Compound  Symmetry  Case  Method  Remark  Result  observed
WMo3Se3S3Te2  No. 6  neutral vacant Se site (Va_Se) (site 3 of 3), 24-atom cell, from the pure elements  r²SCAN+rVV10  doubtful: it includes the strain energy of another functional's geometry  defect formation enthalpy ΔH_f 3.10 eV  -
(110)-oriented SnSi2 surface  No. 141  5.2 Å film  LDA  -  electronic density of states near the Fermi level (within about 0.2 eV) 0.569 states/eV per atom  -
perovskite potassium trifluoromagnesate  No. 221  -  PBEsol  -  atomic volume 12.7 Å³/atom  volume = 12.67 Å³/atom (diffraction)
SnSi5Ge5C  Pm  Sb substituting for Si (site 1 of 5), 1 in 10  LDA  -  electronic density of states near the Fermi level (within about 0.4 eV) 0.137 states/eV per atom  -
GeIBr  -  ultrathin sheet  r²SCAN  -  electron affinity χ 3.83 eV  -
PbI2  Cmce  sheet, 4 layers  HSE06@PBE  -  computed lowest direct band-gap energy E_dir 2.979 eV  PbI2 (R-3m): band gap = 2.98 eV (film, 1 layer, scanning tunnelling spectroscopy)
InGa3Al2P6  No. 25  neutral vacant P site (Va_P) (site 3 of 4), 24-atom cell  PBE  doubtful: the moment doesn't fit the electron count, so bands are partly filled on this k-mesh  cell spin magnetic moment 0.553 μB; highest spin magnetic moment among all atomic sites 0.050 μB  -
(10-10)-oriented WZ gallium monoarsenide surface  -  13.8 Å film  PBE+D3(BJ)  -  computed VBM–CBM gap 0.90 eV  bulk GaAs (zincblende, F-43m): band gap = 1.42 eV (297 K, earlier measurement quoted from literature)
(001)-oriented alpha-cristobalite silicon(IV) oxide surface  -  15.5 Å film  MACE-MPA-0+D3(BJ) (machine-learned potential)  -  γ_surf 2.08 J/m^2  SiO2 (amorphous): mean surface energy = 0.26 J/m² (siloxane (Si-O-Si) surface)
(11-20)-oriented GaAlN2 surface  No. 166  7.3 Å film  LDA  -  valence band maximum below the vacuum level 4.78 eV  -
(11-20)-oriented CaGeSi surface  No. 160  7.8 Å film  r²SCAN  -  work function φ 3.19 eV  -
InGaSe2  No. 164  substitutional Zn impurity at the Ga site (Zn_Ga), under -1.2% of biaxial strain in the (0001) plane, 1 in 8  PBE+D3(BJ)  -  lattice constant a 3.847 Å; unit cell dimension c 16.28 Å; average distance from the impurity site to the 4 nearest atoms 2.495 Å; relative change in volume per atom -1.832 %  -